optB86b-vdW run on rhombohedral GaAlPSe in #160 finished: volume per atom = 22.8 Å3/atom
r2SCAN+D4 run on rhombohedral Te4O9 in #148 finished: volume per atom = 14.1 Å3/atom; vs experiment: volume 13.97 Å³/atom (diffraction)
r2SCAN+rVV10 run on orthorhombic NaOH in #36 finished: volume per atom = 9.6 Å3/atom; vs experiment: NaOH (P21/m): volume 10.98 Å³/atom (diffraction)
rev-vdW-DF2 run on Tl2SrXeS2 in P3m1 finished: volume per atom = 34.8 Å3/atom